Benchmark for hexagonal CsFeF3 (P63/mmc)

### Lattice constant c
| source | value | notes |
|---|---|---|
| PBE+U | 14.82 Å | calculated |
| experiment | 14.885 Å | hexagonal, 298 K, X-ray powder diffraction |
| experiment | 14.87 Å | diffraction |
| experiment | 14.855 Å | hexagonal perovskite |
| experiment | 14.87 Å | hexagonal BaTiO3 type, X-ray diffraction |

### Volume
| source | value | notes |
|---|---|---|
| PBE+U | 17.01 Å³/atom | calculated |
| experiment | 16.31 Å³/atom | diffraction |

### Lattice constant a
| source | value | notes |
|---|---|---|
| PBE+U | 6.304 Å | calculated |
| experiment | 6.16 Å | 6H, X-ray diffraction |
| experiment | 6.164 Å | diffraction |
| experiment | 6.158 Å | 6L hexagonal perovskite |

### Net moment
| source | value | notes |
|---|---|---|
| PBE+U | 0.533 μB/atom | calculated |
| DFT-r2SCAN | 0.535 μB/atom | calculated |
| experiment | 0.262 μB | saturation moment per atom, 6H |
| experiment | 0.28 μB | saturation moment per atom, 6H |